{"compound": "Ca2BiNbO6", "space_group": "Amm2, #38", "method": "DFT (r2SCAN)", "remark": "doubtful", "m_h* (harmonic average over directions) [m0]": 1.666}
{"compound": "ScAuTi2O6", "space_group": "I-42m", "method": "DFT (r2SCAN)", "remark": "doubtful", "m_h* (harmonic average over directions) [m0]": 1.159}
{"compound": "Fe2Co3Ni3", "space_group": "P4mm, #99", "method": "EAM (force field)", "mean atomic volume [A^3/atom]": 11.2}
{"compound": "Cu2AlGaO4", "space_group": "P-3m1, #164", "system": "(0001) biaxial strain, ε = -1%", "method": "GW (G0W0@PBEsol)", "calculated minimum direct band gap [eV]": 3.296}
{"compound": "α-divanadium pentoxide", "system": "external pressure of 0.5 GPa", "method": "PBE+D3(BJ)", "cell parameter a [angstrom]": 3.548, "lattice parameter b [angstrom]": 11.65, "theoretical density [g/cc]": 3.396, "mean NN distance [angstrom]": 1.702, "shortest O–X distance (X in the first shell) [angstrom]": 1.595, "distance from oxygen to the furthest atom in its first coordination sphere [angstrom]": 2.051, "measured": "V2O5 (Pmmn): a = 11.493, b = 3.562, c = 4.369 Å (powder X-ray diffraction, on the paper's own axes); V2O5 (Pmmn) at ambient pressure: density 3.357 g/cm³"}
{"compound": "CsAuBr2Cl", "space_group": "Cm, #8", "system": "external pressure of 1.5 GPa", "method": "DFT (PBEsol)", "cell parameter a [angstrom]": 10.47, "lattice parameter b [angstrom]": 10.56, "lattice constant c [angstrom]": 7.501, "theoretical density [g/cc]": 5.870, "mean NN distance [angstrom]": 2.679, "shortest Cl–X distance (X in the first shell) [angstrom]": 2.342}
{"compound": "Mn2FeCo", "space_group": "P4/mmm, #123", "system": "[001] axis strained uniaxially by -2%", "method": "DFT (PBEsol)", "mean atomic volume [A^3/atom]": 10.8}
{"compound": "Ga2AlAs3", "space_group": "Imm2, #44", "system": "(001) biaxial strain, ε = -2%", "method": "PBEsol+D3(BJ)", "mean atomic volume [A^3/atom]": 21.9}
{"compound": "6H-carborundum", "space_group": "P63mc, #186", "system": "(0001) biaxial strain, ε = +1.5%", "method": "PBEsol+D3(BJ)", "m_h* (harmonic average over directions) [m0]": 0.515, "measured": "unstrained SiC (6H, P63mc): hole mass 1 m_e (single overall value)"}
{"compound": "Pt4GeSi3", "space_group": "Pm, #6", "system": "[010] axis strained uniaxially by -0.5%", "method": "DFT (PBEsol)", "distance from platinum to the furthest atom in its first coordination sphere [angstrom]": 2.992, "average Poisson strain [%]": 0.194}
{"compound": "W2CoNi", "space_group": "P4/mmm, #123", "method": "rSCAN", "remark": "not the ground state", "net magnetic moment μ [Bohr magnetons per atom]": 0.48}
{"compound": "GaIn2BN4", "space_group": "P3m1", "method": "DFT (PBEsol)", "m_h* (harmonic average over directions) [m0]": 0.244}
{"compound": "In7AlN8", "space_group": "Cm, #8", "method": "hybrid DFT (HSE06)", "calculated minimum direct band gap [eV]": 1.114}
{"compound": "anatase-type tin(IV) oxide", "system": "[001] axis strained uniaxially by +3%", "method": "PBE+D3", "mean atomic volume [A^3/atom]": 14.0, "measured": "unstrained SnO2 (P42/mnm): volume 11.91 Å³/atom (diffraction)"}
{"compound": "Pd2Co6GeSi7", "space_group": "Pm, #6", "method": "PET-OMat-S (machine-learned potential)", "lowest optical phonon frequency at Γ (imaginary shown as negative) [cm-1]": 111.6}
{"compound": "In2Ga2Se3Te", "system": "sheet, +1.5% biaxial strain in its plane", "method": "DFT (r2SCAN)", "remark": "doubtful", "electron affinity [eV]": 4.13}
{"compound": "β-elemental tantalum", "space_group": "P42/mnm, #136", "system": "(001) biaxial strain, ε = -1%", "method": "EAM (force field)", "strain energy [meV/atom]": 3.856, "average in-plane normal stress (+ tensile, − compressive) [GPa]": -3.436}
{"compound": "RuPt", "space_group": "R-3m, #166", "method": "DFT-LDA", "electronic density of states near the Fermi level (within about 0.2 eV) [states/eV per atom]": 1.355, "avg. Fermi velocity v_F [10⁵ m/s]": 4.530}
{"compound": "KNaMnF4", "space_group": "Amm2, #38", "method": "DFT (PBEsol)", "net magnetic moment μ [Bohr magnetons per atom]": 0.00}
{"compound": "BaSr2Ti3O9", "space_group": "P4/mmm, #123", "method": "rigid-ion Morse (force field)", "mean atomic volume [A^3/atom]": 12.3}
{"compound": "Na6CTe", "space_group": "P-6m2, #187", "method": "DFT (PBEsol)", "theoretical density [g/cc]": 2.312, "mean NN distance [angstrom]": 2.690, "cell parameter a [angstrom]": 5.033, "lattice constant c [angstrom]": 9.090, "average nearest-neighbor distance at the 11-coordinate Te site [angstrom]": 3.318}
{"compound": "Ti5Pt5Ge3Si2", "space_group": "R3m, #160", "system": "(0001) biaxial strain, ε = -1.2%", "method": "SevenNet-0 (machine-learned potential)", "mean atomic volume [A^3/atom]": 17.5}
{"compound": "CeNi4Si", "space_group": "Cmmm, #65", "system": "(001) in-plane biaxial strain of +1.5%, no out-of-plane cell relaxation", "method": "DFT (PBE)", "strain energy [meV/atom]": 6.187, "average in-plane normal stress (+ tensile, − compressive) [GPa]": 4.531}
{"compound": "HfTi2VSi4", "space_group": "Pmm2, #25", "method": "DFT (PBEsol)", "mean atomic volume [A^3/atom]": 14.8}